Calculated properties

According to r2SCAN meta-GGA, cubic magnesium hexafluorozirconate has a V/N of 15.8 A^3/atom.
According to DFT (PBE), PdLa [Pm3̄m, #221] has a V/N of 25.0 A^3/atom.
According to r2SCAN meta-GGA, AuAgS₂ [C2/m, #12] has a V/N of 21.1 A^3/atom.
At the r²SCAN+rVV10 level, SnTlBr₃ [Cmcm, #63] shows a V/N of 32.9 A^3/atom.
At the r2SCAN meta-GGA level, GaPdPt₂ [P4/mmm, #123] shows a V/N of 14.8 A^3/atom.
According to r2SCAN meta-GGA, Y3MgNi2Cu [Pmmn] has a V/N of 21.0 A^3/atom.
According to r2SCAN meta-GGA, silver sulfide bromide (Ag₃SBr) [R32, #155] has a V/N of 22.9 A^3/atom.
At the r2SCAN meta-GGA level, BaPd2Ge2 [I4/mmm] shows a V/N of 22.3 A^3/atom.
According to r2SCAN meta-GGA, InMg₂Li [Fm3̄m, #225] has a V/N of 20.5 A^3/atom.
At the r2SCAN meta-GGA level, Co₂AcAs₂ [I4/mmm, #139] shows a V/N of 18.6 A^3/atom.
At the r²SCAN+rVV10 level, Ru₃Zr₂Sb₂ [R3m, #160] (spin polarisation off) shows a V/N of 18.2 A^3/atom.
At the r²SCAN+rVV10 level, WRaOS₃ [P1, #1] shows a V/N of 26.4 A^3/atom.
At the r²SCAN+rVV10 level, Al₂TeSe₂ [I4₁md, #109] shows a V/N of 28.2 A^3/atom.
According to r²SCAN+rVV10, LuCs₃As₂ [Ibam, #72] has a V/N of 41.0 A^3/atom.
At the r²SCAN+rVV10 level, Ag₄IBr₃ [Pm3̄m, #221] shows a V/N of 24.7 A^3/atom.
When LiAlO2 (P41212) is measured, the volume is 10.43 Å³/atom (345 K, diffraction). According to r²SCAN+rVV10, alpha-lithium aluminate [R3̄m, #166] has a V/N of 7.9 A^3/atom.